DFT (PBEsol) run on tetragonal NbTa3Bi2Ge4Sb2 [I4mm] finished: heat of formation = -0.2 eV per atom
r²SCAN+D3(BJ)-ATM run on FeB-type HfSi finished: DOS near EF (about ±0.4 eV) = 0.250 states/eV per atom
PET-MAD-S 1.6+D3(BJ) (machine-learned potential) run on rock-salt NaF [Fm-3m], (001) facet, 13.9 Å thick finished: surface energy per unit area = 0.5 J m⁻²
r²SCAN+rVV10 run on hexagonal Ir3LaB2 [P6/mmm], neutral lanthanum vacancy (VLa), 36-atom host supercell, chemical potentials taken from the elemental phases finished: formation enthalpy = 3.4 eV
non-SCC DFTB (tight binding) run on stishovite (SiO2) [P42/mnm], (100) surface, 12.7 Å film finished: surface energy per unit area = 0.9 J m⁻² [experimental value: SiO2 (amorphous): mean surface energy = 0.259 J/m² (296 K, surface enthalpy, dried precipitated silica gel, heat of solution calorimetry)]
PET-OMAD-S (machine-learned potential) run on Ga3PAs2 [Imm2], (010) surface, 18.0 Å film finished: surface energy per unit area = 0.7 J m⁻²
DFT (PBEsol) run on rhombohedral Al2NP [R3m], (11-20) facet, 8.6 Å thick finished: electron affinity χ = 4.4 eV
DFT (PBEsol) run on orthorhombic TiB [Pnma], (010) facet, 9.1 Å thick finished: average distance from each atom to its closest neighbor = 2.024 Å, separation of the film's two opposite outermost atomic planes = 7.685 Å, minimum distance between any two atoms = 1.714 Å
DFT (LDA) run on monoclinic Bi3SbTe6 [Cm], ultrathin sheet, number of layers: 1 (remark: doubtful: it includes the strain energy of another functional's geometry) finished: heat of formation = -0.1 eV per atom
DFT (PBEsol) run on orthorhombic WTiSi4 [F222], (110) facet, 4.0 Å thick finished: average distance from each atom to its closest neighbor = 2.434 Å, separation of the film's two opposite outermost atomic planes = 3.426 Å, minimum distance between any two atoms = 2.391 Å
rev-vdW-DF2 run on monoclinic ZnGeCl6 [C2], ultrathin sheet, 2-layer finished: cleaving energy = 0.2 J m⁻²
DFT (PBEsol) run on RuCoNiAl [F-43m], (110) surface, 8.1 Å film finished: surface energy per unit area = 2.3 J m⁻²
PET-OMat-S (machine-learned potential) run on hexagonal close-packed Al, (11-20) facet, 5.7 Å thick finished: surface energy per unit area = 0.9 J m⁻² [experimental value: Al (Fm-3m): mean surface energy = 1.14 J/m² (in ultra high vacuum or helium)]
DFT (PBEsol) run on trigonal ordered Ge2.5Si0.5C [P3m1] finished: unit cell dimension a = 3.580 Å, lattice parameter c = 12.05 Å
MS2 run on rhombohedral ZnCuO2 [R3m], zinc-site indium (InZn), 14.3% In doping finished: DOS near EF (about ±0.4 eV) = 0.538 states/eV per atom
DFT (PBEsol) run on monoclinic ordered Mg0.375Zn0.625O [Pm], oxygen-site nitrogen (NO) (site 2 of 8), sublattice concentration 1/16 finished: cell spin magnetic moment = 0.997 μB, maximum site-projected spin moment = 0.313 μB
DFT (PBEsol) run on monoclinic VHf3O8 [C2/m] (remark: doubtful) finished: DOS near EF (about ±0.4 eV) = 0.278 states/eV per atom, spin polarisation near the Fermi level = 99.14 %
DFT (PBE) run on rhombohedral Nb3TaC3 [R3m], neutral tantalum vacancy (VTa), biaxially strained by +1.5% in the (0001) plane (ordered-cell indices), supercell of 28 atoms finished: mean radial shift ⟨Δr⟩ of the defect's first neighbours (negative if inward) = -0.002 Å, largest displacement of a host atom = 0.115 Å
DFT (PBEsol) run on orthorhombic MoTi [Cmme], (010) facet, 9.1 Å thick (remark: doubtful: it includes the strain energy of another functional's geometry) finished: surface energy per unit area = 2.4 J m⁻²
DFT (PBEsol) run on pyrite-type PdAs2 finished: cell volume per atom = 18 Å^3/atom [experimental value: volume = 17.87 Å³/atom (diffraction)]
DFT (PBE) run on rhombohedral Al2GaInSe6 [R3] finished: bulk modulus K = 66 GPa
DFT (PBEsol) run on orthorhombic ordered RuP0.5As0.5 [Pmn21], (010) facet, 11.2 Å thick finished: DOS near EF (about ±0.2 eV) = 0.820 states/eV per atom
DFT (PBEsol) run on tetragonal InTlSe2 [I4/mcm], neutral selenium vacancy (VSe), supercell of 32 atoms finished: mean radial shift ⟨Δr⟩ of the defect's first neighbours (negative if inward) = -0.235 Å, largest displacement of a host atom = 0.279 Å
DFT (r2SCAN) run on orthorhombic Sn2CdMgO6 [Pmc21] (remark: doubtful: it includes the strain energy of another functional's geometry) finished: heat of formation = -2.0 eV per atom